{"compound": "CaNiSi2", "space_group": "Cmcm", "system": "(110) surface, no spin", "method": "r2SCAN", "electron work function [eV]": 3.03}
{"compound": "FeW4(N2)2(N3)22Br", "space_group": "#1", "method": "r²SCAN+rVV10", "formation energy from the elements [eV per atom]": 0.50}
{"compound": "Mn5Si3O12", "space_group": "#142", "method": "r²SCAN+U", "theoretical Eg^dir [eV]": 1.09}
{"compound": "BaTe", "space_group": "#164", "method": "HSE06", "theoretical Eg^dir [eV]": 2.50, "theoretical electronic band gap Eg with SOC included [eV]": 1.98}
{"compound": "Sc3Zr4Pd4", "space_group": "#139", "method": "r2SCAN", "volume per atom [Å³ per atom]": 19.7}
{"compound": "Lu2Zr11C12", "space_group": "#147", "system": "H(i)", "method": "r2SCAN", "binding energy (BE) of one additional H atom [eV]": 1.54, "relaxation volume of one H interstitial [Å³]": -0.9, "change in total cell magnetisation on addition of one hydrogen atom [μB]": -0.99}
{"compound": "NaBa4Lu3H6O6", "space_group": "#148", "method": "r2SCAN", "theoretical Eg^dir [eV]": 4.06}
{"compound": "Cs5BiHfO3", "space_group": "Cmc21", "method": "r²SCAN+rVV10", "K0 [GPa]": 12}
{"compound": "Li2Sn3O7", "space_group": "#5", "system": "H(i)", "method": "the study of a defect in DD-RSH-CAM (with r²SCAN+rVV10's lattice and size correction)", "H⁺ interstitial formation energy for EF at the top of the valence band (DD-RSH-CAM, chemical potential set by H2 gas) [eV]": -4.06}
{"compound": "CaMgSnSiP4", "space_group": "#7", "method": "r2SCAN", "theoretical bandgap [eV]": 1.65}
{"compound": "(111)-oriented TaNi6Be surface", "space_group": "#225", "method": "RPBE", "ΔE_H (RPBE) [eV]": -0.68, "ΔE_N (RPBE) [eV]": -0.11, "ΔE_H* − ΔE_N* (RPBE) [eV]": -0.57}
{"compound": "Mg3FeGeO6", "space_group": "#5", "method": "HSE06", "theoretical Eg^dir [eV]": 3.11, "density ρ [g cm⁻³]": 4.47, "E_hull (compound itself excluded from the hull) [meV atom⁻¹]": 89}
{"compound": "(40-3)-oriented Tl3CdBr2Cl3 surface", "space_group": "#12", "method": "r²SCAN+rVV10", "E_surf [J m⁻²]": 0.24}
{"compound": "YSi3", "space_group": "#187", "method": "r2SCAN", "volume per atom [Å³ per atom]": 20.1}
{"compound": "(100)-oriented LiSrCaAlO4 surface", "space_group": "#4", "method": "r²SCAN+rVV10", "VBM depth below vacuum [eV]": 4.12}
{"compound": "TiMnCo", "space_group": "Imma", "method": "r2SCAN", "theoretical bandgap [eV]": 0.00}
{"compound": "ZnCN2", "space_group": "#122", "method": "the study of doping limits (r²SCAN, against HSE06's band edges)", "lowest Fermi level attainable by p-type doping, referenced to the VBM [eV]": 1.21, "n-type doping limit below the CBM [eV]": 0.79}
{"compound": "CrSi2", "space_group": "I4/mmm", "experiment": "CrSi2 (P6222): bulk modulus 172 GPa (single crystal)", "method": "LDA", "K0 [GPa]": 219}
{"compound": "Sr2CaZnGaAsO4", "space_group": "#129", "method": "HSE06", "theoretical bandgap [eV]": 1.27}
{"compound": "(100)-oriented Cs2RbYH6 surface", "space_group": "#225", "method": "r2SCAN", "E_surf [J m⁻²]": 0.28}
{"compound": "PdSi9", "space_group": "#166", "method": "r2SCAN", "net spin moment [μB/atom]": 0.00}
{"compound": "GdAlO3", "space_group": "#206", "experiment": "GdAlO3 (perovskite, Pnma): formation enthalpy -1785 kJ/mol (298 K)", "method": "r2SCAN", "formation energy from the elements [eV per atom]": -3.52}
{"compound": "(001)-oriented Ta2MoTe2 surface", "space_group": "#139", "method": "r²SCAN+rVV10", "E_surf [J m⁻²]": 0.25}
{"compound": "Tl3AsSe3", "space_group": "#160", "method": "r²SCAN+rVV10", "Eb (hydrogenic donor) [meV]": 8.4, "hydrogenic donor radius [angstrom]": 35.8, "static permittivity εs in the screened Coulomb potential of a point charge": 23.9}
{"compound": "Na2Ba2(O2)3", "space_group": "P21/c", "method": "r2SCAN", "K0 [GPa]": 63}
{"compound": "SrIr2O6", "space_group": "#162", "method": "r2SCAN", "frequency of the lowest-lying optic mode at the zone centre [cm^-1]": 122}
{"compound": "Ca2P2Se6", "space_group": "R-3", "method": "HSE06", "theoretical Eg^dir [eV]": 3.44, "theoretical electronic band gap Eg with SOC included [eV]": 3.39, "density ρ [g cm⁻³]": 3.39, "E_hull (compound itself excluded from the hull) [meV atom⁻¹]": 20}
{"compound": "GaTiV2N2", "space_group": "#156", "method": "r2SCAN", "density ρ [g cm⁻³]": 6.23, "E_hull (compound itself excluded from the hull) [meV atom⁻¹]": 171, "atomization energy per atom [eV per atom]": 5.49, "total density of states (TDOS) at EF [per eV per atom]": 0.45}
{"compound": "LiTl4F5", "space_group": "#87", "method": "r2SCAN", "K0 [GPa]": 24}
{"compound": "NaU2Hf4P7", "space_group": "#12", "method": "r2SCAN", "density ρ [g cm⁻³]": 8.59, "E_hull (compound itself excluded from the hull) [meV atom⁻¹]": 6, "atomization energy per atom [eV per atom]": 5.66, "total density of states (TDOS) at EF [per eV per atom]": 0.44}
{"compound": "perovskite SrSnO3", "space_group": "#62", "experiment": "optical gap 3.88 eV (298 K, direct allowed, undoped sample, UV-visible absorption)", "method": "HSE06", "theoretical bandgap [eV]": 3.53}
{"compound": "Ba3LaBC25F5", "space_group": "#143", "method": "r2SCAN", "K0 [GPa]": 117}